Simulation summary

Task: estimate the r2SCAN with HSE06 band edges result for a platinum interstitial defect in Si₂ON₂ (disilicon dinitride oxide) [Cmc2₁] (remark: a lower state may be missing; spin-orbit coupling matters here, and is left out; less sure for a partly filled d or f shell; the host's gap may be too narrow).
Answer: (1+/0) CTL above the VBM 2.52 eV, (1+/0) CTL below the CBM 4.10 eV, (0/2−) CTL above the VBM 4.46 eV and (0/2−) CTL below the CBM 2.16 eV

Q: What does PBEsol give for rutile-type TiO₂ with 1 Zn and 2 Sb substituted on the Ti sublattice per 8-formula-unit cell (lowest arrangement found, stress-free, space group Imm2, the ideal rutile cell's axes a ≤ b) (remark: the same calculation in r2SCAN+rVV10 missed its lab check; the cell is polar, so this may be a frozen ferroelectric's response; its symmetry isn't settled; one mode may be slightly unstable; undoped rutile TiO2 comes out much too soft)?
A: The frequency of the soft mode polarized along a is -12 cm^-1, the soft-mode frequency along the b axis is -12 cm^-1, the polar soft-mode frequency ω_SM along c is 230 cm^-1, the fraction of the a-axis ionic permittivity due to the soft mode is 0.97, the soft-mode fraction of the ionic dielectric constant along b is 0.97 and the relative contribution of the soft mode to the lattice dielectric constant along c is 0.24.

Q: What does transition-state theory on HSE06-D3(BJ)//r2SCAN+rVV10 give for (dimethylamino)trimethylsilane adsorbed on amorphous Si₃N₄ with 4.3 × 10¹⁴ F/cm² and 4.3 × 10¹⁴ NH/cm² (1.16 nm² cell, gas at 10 Pa) (remark: not checked against measurements; one patch of a glass that a learned potential made; the slab has a lower form)?
A: The log10 θ_eq of the intact molecule at 250 °C, neglecting reactions is -6.6.

Task: estimate the ωB97M-V//ωB97X-D3(BJ) result for gaseous GeMe2(vinyl) (name: dimethyl(vinyl)germanium).
Answer: Ge 4p character of the excess-electron orbital in the relaxed anion 55 %, Ge 4s character of the excess-electron orbital in the relaxed anion 19 %, C 2p character of the excess-electron orbital in the relaxed anion 15 %, H 1s character of the excess-electron orbital in the relaxed anion 6 % and root-mean-square (RMS) radius of the orbital occupied by the extra electron in the geometry-optimized anion 2.0 Å

Q: What does B2GP-PLYP-D3(BJ)//ωB97X-D3(BJ) give for the gas-phase dissociation SiMe3(OPh) → SiMe2(OPh) + CH3 (remark: not checked against measurements)?
A: The bond dissociation energy (BDE) at 0 K is 3.91 eV.

Q: What does rev-vdW-DF2 give for alpha-alane (aluminium hydride)?
A: The volume per atom is 8.4 Å^3/atom.
As measured, AlH3 (Pnnm) has a volume of 9.52 Å³/atom (293 K, diffraction).

Task: estimate the rev-vdW-DF2//PBE0-D3(BJ) result for the gas-phase reaction AlF2I → AlF2 + I (remark: not checked against measurements).
Answer: ΔH_rxn at 298 K 312.8 kJ/mol

Q: What does r2SCAN give for an In atom (bonded to 5 O; 3.92 Å from the defect) at an O vacancy holding one H (charge -1; as H on metal; the missing O was bonded to 2 In and 1 Ga; nearest metals Ga at 1.9 Å, In at 2.0 Å, In at 3.1 Å, Zn at 3.1 Å and In at 3.8 Å) in low-density amorphous structure of InGaZnO₄ at 4.75 grams per cubic centimetre (remark: such values missed their lab check, which had only other elements; a learned potential made the glass; it may ionize in a larger cell; metals trap two of the electrons, and in HSE06 such forms are almost never as stable as charge +1)?
A: The C_Q(¹¹⁵In) is 200 MHz and the EFG asymmetry parameter η is 0.81.

Q: What does harmonic transition-state theory on rev-vdW-DF2 give for the reaction AlH(CH3)2Cl* + RuCl3* → Al(CH3)2Cl* + RuHCl3* on Al-terminated RuAl(100) (remark: this method missed its lab check on barriers; the barrier may be far too high, as the path may not begin at the reactant's lowest pose)?
A: The log10 of the reverse rate coefficient in s⁻¹ per surface site at 300 °C, for unit coverages of the reacting species is 1.5.

Q: What does RPBE ΔSCF on r2SCAN+rVV10 geometries give for a Cl atom (bonded to Si; one of 3 alike) of intact adsorbed Si2Cl6 on Ru(0001) slab with an ordered (2×2) overlayer of O adatoms in threefold hcp positions (¼ monolayer) (coverage 0.99 per nm²) (remark: not checked against measurements; at best metastable, as a reacted form is lower)?
A: The Cl 2p3/2 binding energy shift relative to Cl bonded to Si in gas-phase Si₂Cl₆ (work function of the adsorbate-free surface added) is -2.17 eV.

Task: estimate the transition-state theory on HSE06-D3(BJ)//r2SCAN+rVV10 result for the reaction O-H* + Mo(NtBu)2(NMe2)2 → O-Mo(NtBu)2(NMe2)* + HNMe2 (Mo(NtBu)2(NMe2)2 = bis(tert-butylimido)bis(dimethylamido)molybdenum) at a full inhibitor layer of aniline (bound by aniline + OH* → C6H6N* + H2O; 4.5 per nm²), less one molecule per cell, on amorphous Al2O3 with 7.2 OH per nm² (1.11 nm² cell, gas at 10 Pa) (remark: not checked against measurements; crowded by its periodic images; from a constrained structure, not a true saddle; one patch of a glass that a learned potential made; the slab has a lower form; with estimated vibrations).
Answer: log10 of the forward rate constant from the adsorbed state (s⁻¹) at 250 °C -53.1

Task: estimate the HSE06 result for polar orthorhombic (Pca21) ZrO2 with Ta on 6.25% of the cation sites and N on 3.12% of the anion sites (stress-free, one quasi-random Zr30Ta2O62N2 cell) (remark: not checked against measurements).
Answer: tr(ε_∞)/3 4.83